Calculated properties

Compound  Space group  System  lab value  Theory  Remark  Formation energy [eV/atom]
Mg4Ta2Pd3Pt3  P4/mmm  1:1 superlattice  -  PET-MAD-S 1.6 (machine-learned potential)  -  -0.70
ScTiAu2  Pmm2  1:1 superlattice  -  hybrid DFT (HSE06)  -  -0.61
3R-NbS2  -  -  NbS2 (phase not stated): formation enthalpy = -356 kJ/mol (298.15 K)  HSE06+D3(BJ)  -  -1.26
HfZrIr3Ni3  Pmmm  2:2 superlattice  -  optPBE-vdW  doubtful: it includes the strain energy of another functional's geometry  -0.63
Ag2CuNiIn4  P-6m2  1:1 superlattice  -  WC  -  0.13
TaTiNb4Mo6  Cmmm  2 + 2 superlattice  -  DFT (r2SCAN)  -  -0.13
BiSbTe2Se2  Cm  1:1 superlattice  -  DFT (r2SCAN)  -  -0.22
Nb2Cd3Ir3  R-3m  1:1 superlattice  -  PET-OMat-S (machine-learned potential)  -  0.09
Nb2GaC  R3m  -  -  PET-MAD-S 1.6 (machine-learned potential)  -  -0.62
Heusler FeCo2Ge  Fm-3m  -  formation enthalpy = -46.39 kJ/mol, or -0.1202 eV/atom (powder, 298 K, high-temperature direct synthesis calorimetry)  PET-OMat-S (machine-learned potential)  -  -0.17
CoIr2Si2  P-3m1  -  -  MACE-MPA-0 (machine-learned potential)  -  -0.53
Bi2VSbO8  I-4  1:1 superlattice  -  DFT-PBEsol  -  -1.64